GLLB-SC run on Zn6S5Se [P3m1], -2% biaxial strain in the (0001) plane finished: hole eff. mass (directional harmonic avg.) = 0.452 m0
MACE-MPA-0 (machine-learned potential) run on Ti5CN4 [C2/m], -3% biaxial strain in the (001) plane finished: atomic volume = 9 Å³ per atom
r²SCAN run on Ga₆AlN₇ (gallium aluminum nitride) [No. 12], +1% biaxial strain parallel to (100), zero out-of-plane strain finished: strain-induced change in total energy = 3.283 meV per atom, avg. in-plane stress (+ = tension) = 5.548 GPa
MS2 run on CdGeNSb [P3m1], on the lattice of CdTiNSb (remark: doubtful) finished: mean density of states in a window of roughly ±0.2 eV centred on EF = 0.043 states/eV per atom
SCAN run on Ti₂Sn intermetallic [No. 194], at a pressure of 7.5 GPa finished: calculated electronic band gap = 0.0 eV
r²SCAN run on Zn₃SeTe₂ [No. 156], (0001)-plane biaxial strain: -1% finished: unit cell dimension a = 4.172 Å, cell length c = 20.87 Å, density = 5.600 g/cc, ⟨dNN⟩ = 2.546 Å, minimum first-shell coordination distance d_min of Te = 2.598 Å, distance from tellurium to the furthest atom in its first coordination sphere = 2.646 Å
GFN1-xTB (tight binding) run on SnSi11 [P-4m2] (remark: doubtful: the gap is so narrow that the bands may be inverted) finished: hole eff. mass (directional harmonic avg.) = 0.267 m0
LDA run on PbCl₂ (plumbous chloride), free-standing 2D crystal finished: average in-plane Young's modulus Y2D = 14.67 N/m
PBE0@PBE run on GaAlO₃ (gallium aluminum oxide) [No. 148], at a pressure of 4 GPa finished: calculated electronic band gap = 6.4 eV; vs measured: GaAlO3 (alloy, R-3c): band gap = 6.45 eV (film, XPS energy-loss onset)
PBEsol run on ordered Ba₀.₅Sr₀.₅TiO₃ [No. 123], -1.5% biaxial strain parallel to (110), zero out-of-plane strain finished: calculated electronic band gap = 1.8 eV; vs measured: Ba0.5Sr0.5TiO3 (alloy, Pm-3m): optical gap = 3.96 eV (film)
rSCAN run on SnGeSiN₄ [No. 6], (100)-plane biaxial strain: +4.5% finished: CBM effective mass = 0.23 m0
r²SCAN run on TaWC₂ (tantalum tungsten carbide) [No. 12], shear strain of +3% between the [001] and [010] directions finished: mean density of states in a window of roughly ±0.4 eV centred on EF = 0.368 states/eV per atom, strain-induced change in total energy = 3.282 meV per atom, τ = 3.958 GPa
PET-OMAD-S (machine-learned potential) run on ordered Ge₀.₇₅Si₀.₂₅ [No. 164], [0001] axis strained uniaxially by +1.6% (remark: without LO-TO splitting) finished: maximum zone-center phonon frequency (no LO-TO splitting) = 385 1/cm
PBE+D3(BJ) run on ZnPbSSe [No. 156], [1-100] axis strained uniaxially by -1.5% finished: unit cell dimension a = 3.879 Å, cell length c = 15.23 Å, density = 6.354 g/cc, ⟨dNN⟩ = 2.543 Å, minimum first-shell coordination distance d_min of Se = 2.754 Å, distance from selenium to the furthest atom in its first coordination sphere = 2.806 Å
LDA run on Tl₂LiScF₆ (thallium lithium scandium fluoride) [No. 225], at a pressure of 6 GPa (remark: doubtful) finished: hole eff. mass (directional harmonic avg.) = 1.069 m0
LDA run on Al₂Nb intermetallic [No. 70] finished: mean density of states in a window of roughly ±0.4 eV centred on EF = 0.567 states/eV per atom
PBE run on CoCu₂Sn intermetallic [No. 123] finished: atomic volume = 14 Å³ per atom
rigid-ion Morse (force field) run on CaAl2ZrO6 [P4/mmm] (remark: without LO-TO splitting) finished: maximum zone-center phonon frequency (no LO-TO splitting) = 893 1/cm
PBE0 run on ordered Ga₀.₅Al₀.₅BN₂ [No. 8] finished: calculated Eg (direct) = 6.104 eV
PET-OMAD-S (machine-learned potential) run on SiO₂ (silicon(IV) oxide) [No. 20], [001] axis strained uniaxially by +3% finished: atomic volume = 16 Å³ per atom; vs measured: unstrained SiO2 (C2221): volume = 15.08 Å³/atom (diffraction)
PBE run on ordered Na₀.₈Li₀.₂Br [No. 139], [001] axis strained uniaxially by +1% (remark: without LO-TO splitting) finished: maximum zone-center phonon frequency (no LO-TO splitting) = 218 1/cm
PBE run on Fe₂CoMn intermetallic [No. 123] finished: net magnetic moment μ = 1.9 μ_B/atom
PBE+D3(BJ) run on ordered PtS₀.₇₅Se₀.₇₅Te₀.₅ [No. 6], [100] axis strained uniaxially by +1.5% finished: strain-induced change in total energy = 0.570 meV per atom, uniaxial stress (+ tensile, − compressive) = 0.634 GPa
r²SCAN run on ZnNi₂O₄ (zinc nickel oxide) [No. 88] finished: net magnetic moment μ = 0.3 μ_B/atom
r²SCAN run on ZrNbH₄ (zirconium niobium hydride) [No. 166] (remark: doubtful: it includes the strain energy of another functional's geometry) finished: enthalpy of formation = -0.4 eV per atom
revPBE+D3(BJ) run on AlAgOSe [No. 25], at a pressure of 1.5 GPa finished: ⟨vF⟩ = 5.222 10⁵ m/s
PBEsol run on HfZr2TiO8 [Pm], -1.2% biaxial strain in the (001) plane finished: hole eff. mass (directional harmonic avg.) = 1.596 m0, strain-induced change in total energy = 2.827 meV per atom, avg. in-plane stress (+ = tension) = -3.126 GPa
rigid-ion Morse (force field) run on ordered Mg₀.₅Zn₀.₅O [No. 31], +1.6% biaxial strain parallel to (001), zero out-of-plane strain finished: strain-induced change in total energy = 5.747 meV per atom, avg. in-plane stress (+ = tension) = 4.677 GPa
PET-OMat-S (machine-learned potential) run on LiPtIn2 [Fm-3m] finished: atomic volume = 18 Å³ per atom
PBEsol run on ZrSi₃C₂Ge₂ [No. 160] finished: unit cell dimension a = 3.068 Å, cell length c = 43.73 Å, density = 4.819 g/cc, ⟨dNN⟩ = 2.143 Å, minimum first-shell coordination distance d_min of Ge = 2.486 Å, distance from germanium to the furthest atom in its first coordination sphere = 2.673 Å
PBE run on W₂PtNi intermetallic [No. 47] finished: mean density of states in a window of roughly ±0.2 eV centred on EF = 0.824 states/eV per atom, ⟨vF⟩ = 3.466 10⁵ m/s
LDA run on CuSbSe2 [R3m] finished: atomic volume = 25 Å³ per atom